With r2SCAN meta-GGA, we obtain for CeTm3S6 in P21/m, monoclinic an atomic volume of 23.0 Å³ per atom.
With r²SCAN+rVV10, we obtain for Cs2KLuAs2 in Ibam an atomic volume of 37.1 Å³ per atom.
With r²SCAN+rVV10, we obtain for CsAuI2Cl in I4/mmm, tetragonal an atomic volume of 36.9 Å³ per atom.
With r²SCAN+rVV10, we obtain for BaAu2SiSe3S in P1, triclinic an atomic volume of 26.2 Å³ per atom.
With r²SCAN+rVV10, we obtain for Y7SbP5 in Cmcm, orthorhombic an atomic volume of 24.4 Å³ per atom.
Calculations on Ni5Pt in Cmmm, orthorhombic with r2SCAN meta-GGA yield an atomic volume of 11.4 Å³ per atom.
With r2SCAN meta-GGA, we obtain for Mo3Cr3Ga2 in R32 an atomic volume of 13.8 Å³ per atom.
With r²SCAN+rVV10, we obtain for ScPaTe4 in P2/m an atomic volume of 34.2 Å³ per atom.
With r2SCAN meta-GGA, we obtain for MnGa in I4/mmm, tetragonal an atomic volume of 15.8 Å³ per atom.
Calculations on GeOSe in C2, monoclinic with r²SCAN+rVV10 yield an atomic volume of 22.1 Å³ per atom.
With r2SCAN meta-GGA, we obtain for LiBa2Ge3 in Fddd, orthorhombic an atomic volume of 28.1 Å³ per atom.
With r2SCAN meta-GGA, we obtain for K3Sr2RuO6 in C2/m, monoclinic an atomic volume of 16.0 Å³ per atom.
With r2SCAN meta-GGA, we obtain for LiBaAlP2 in C2/m, monoclinic an atomic volume of 22.3 Å³ per atom.
Calculations on La6NiIn2 in P-62m, hexagonal with r2SCAN meta-GGA yield an atomic volume of 31.6 Å³ per atom.
Calculations on K3Bi3PuS8 in R-3m with r²SCAN+rVV10 yield an atomic volume of 28.3 Å³ per atom.
Calculations on CsRh3S5 in C2/m, monoclinic with r2SCAN meta-GGA yield an atomic volume of 19.9 Å³ per atom.
Calculations on Y5AgS4 in C2/m, monoclinic with r2SCAN meta-GGA yield an atomic volume of 22.1 Å³ per atom.
With r²SCAN+rVV10, we obtain for AcZnI in P-3m1, trigonal an atomic volume of 35.0 Å³ per atom.
With r2SCAN meta-GGA, we obtain for Pd6GeAs2 in P-62m, hexagonal an atomic volume of 15.4 Å³ per atom.
Calculations on PaHf2Se6 in C2/m, monoclinic with r²SCAN+rVV10 yield an atomic volume of 27.2 Å³ per atom.
Calculations on Sc8Zr2In in C2/m, monoclinic with r2SCAN meta-GGA yield an atomic volume of 24.0 Å³ per atom.
Calculations on Cd2(SO4)(OH)2 in P21/c, monoclinic with r2SCAN meta-GGA yield an atomic volume of 11.9 Å³ per atom.
With r2SCAN meta-GGA, we obtain for KTlCrO4 in Cmcm, orthorhombic an atomic volume of 18.4 Å³ per atom.
In experiments on C4H14Cl4N2Sn (P21/c), the volume is 11.67 Å³/atom (202 K, diffraction). With r²SCAN+rVV10, we obtain for C4H14Cl4N2Sn in P21/c an atomic volume of 11.2 Å³ per atom.